orthorhombic AgInAu$_2$ (No. 25) by HSE06 → lowest optical phonon frequency at Γ (imaginary shown as negative) 55.27 1/cm
CdAl4As4Se (R3m) by r2SCAN+D3(BJ) (remark: doubtful: it includes the strain energy of another functional's geometry) → formation energy per atom -0.62 eV/atom
hexagonal YIn$_2$GaO$_6$ (No. 187) by r²SCAN → average volume per atom 13.1 A^3/atom
orthorhombic La$_2$Co$_2$Al (No. 71) by r²SCAN (remark: without LO-TO splitting) → ω$_{max}$(Γ) 323 1/cm
trigonal CsLiCdF$_6$ (No. 149) by PBEsol+D3(BJ) → DOS within ~0.2 eV of E$_F$ 1.088 states/eV per atom
tetragonal TiRu$_2$Pt$_2$Al$_3$ (No. 99) by r2SCAN-L → formation energy per atom -0.87 eV/atom
ScNb2Zn6 (P6/mmm) by PBEsol (remark: doubtful: differences from other cells or methods may come from unequal k-meshes, smearings or other settings) → electron-phonon resistivity at 300 K 63.6 μΩ cm
monoclinic ordered Sr$_{0.5}$Ca$_{0.5}$O$_2$ (No. 5), (001) plane strained biaxially by +3%, remaining dimensions unchanged by r²SCAN (remark: without LO-TO splitting) → ω$_{max}$(Γ) 856 1/cm
monoclinic Ba$_3$SSe$_2$ (No. 15) by r2SCANh → calculated direct gap E$_g$,dir 3.051 eV
tetragonal MgCd$_2$ZnTe$_4$ (No. 111) by PET-OMAD-S (machine-learned potential) → formation energy per atom -0.49 eV/atom
half-Heusler MgCuSb (F-43m), on the lattice of MgRhSb by PBEsol (remark: without LO-TO splitting) → ω$_{max}$(Γ) 215 1/cm
K2HfCl2I4 (C2/m), +2.4% uniaxial strain along [001], other dimensions held by SevenNet-0 (machine-learned potential) → strain energy 1.004 meV/atom, stress along the uniaxial loading direction (positive for tension) 0.331 GPa
cubic Cr$_3$Al (No. 223) by PBEsol → DOS within ~0.2 eV of E$_F$ 0.692 states/eV per atom
rhombohedral Ir$_4$SbAs$_3$Se$_4$ (No. 146) by PBEsol → polycrystalline longitudinal elastic wave velocity v$_l$ 5.215 km s⁻¹, polycrystalline transverse sound velocity 3.006 km s⁻¹, Debye temperature from elastic wave velocities 378.9 K
Na2Te5 (C2/m) by PBEsol → DOS within ~0.2 eV of E$_F$ 0.145 states/eV per atom
monoclinic PbCd$_2$ZnSe$_4$ (No. 6), (001) plane strained biaxially by +2.4%, remaining dimensions unchanged by r²SCAN → lowest optical phonon frequency at Γ (imaginary shown as negative) 25.01 1/cm
monoclinic Cu$_2$CdSiSTe$_2$Se (No. 8), [100], [010] shear strain component = +3.6% by HSE06 → lowest optical phonon frequency at Γ (imaginary shown as negative) 45.29 1/cm
monoclinic BaSr$_2$ZnTe$_4$ (No. 10) by r²SCAN → mean distance between the zinc site and the 6 closest atoms 3.198 Å
monoclinic Cu$_2$AlGaCl$_8$ (No. 5) by r2SCAN+D4+SOC (remark: doubtful: it relaxed to a cell whose proportions differ from the given one's by over 8%) → calculated E$_g$ 2.55 eV
AlInS2Se (Cc) by r²SCAN → average volume per atom 27.7 A^3/atom
tetragonal Cr$_3$S$_2$ (No. 139) by optB86b-vdW → DOS within ~0.2 eV of E$_F$ 1.168 states/eV per atom
orthorhombic Ca$_2$GeO$_4$ (No. 70) by PBEsol → average volume per atom 13.8 A^3/atom [expt.: Ca2GeO4 (Pnma): volume = 14.46 Å³/atom (295 K, diffraction)]
monoclinic ordered MoSi$_{0.5}$Ge$_{0.5}$ (No. 10) by WC → DOS within ~0.2 eV of E$_F$ 0.826 states/eV per atom, ⟨v$_F$⟩ 5.271 10⁵ m/s
rhombohedral BeCd$_3$TeS$_3$ (No. 160) by PET-MAD-S 1.6 (machine-learned potential) → Hill shear modulus 21.73 GPa, E$_{Hill}$ 58.02 GPa, C$_{11}$ 87.57 GPa, C$_{12}$ 39.50 GPa, C$_{13}$ 42.15 GPa, C$_{33}$ 106.9 GPa
tetragonal Ta$_3$Mo$_2$Rh (No. 123) by LDA → DOS within ~0.2 eV of E$_F$ 0.670 states/eV per atom
cubic V$_2$CrFe (No. 225) by HISS → calculated E$_g$ 0.00 eV
beta-HfMo$_2$O$_8$ (No. 15), uniaxially strained by -1.5% along [100] by HSE06 (remark: without LO-TO splitting) → ω$_{max}$(Γ) 1076 1/cm
zinc-blende GaN (F-43m), -1.6% biaxial strain in the (001) plane by Stillinger-Weber (force field) → average volume per atom 11.3 A^3/atom [expt.: unstrained GaN (P63mc): volume = 11.52 Å³/atom (diffraction)]
Sn2SiGe2 (R3m) by HISS → calculated E$_g$ 0.00 eV
In3Al2AsSb4 (R3m) by r²SCAN (remark: without LO-TO splitting) → ω$_{max}$(Γ) 349 1/cm
monoclinic CaBi$_2$S$_2$O$_2$ (No. 8) by r2SCAN+D4 → directionally averaged hole effective mass (harmonic mean) 1.218 m_0
trigonal Mg$_2$SnTe$_3$ (No. 164) by PET-OMat-S (machine-learned potential) → Hill shear modulus 24.63 GPa, E$_{Hill}$ 62.02 GPa, C$_{11}$ 73.11 GPa, C$_{12}$ 24.55 GPa, C$_{13}$ 29.96 GPa, C$_{33}$ 71.40 GPa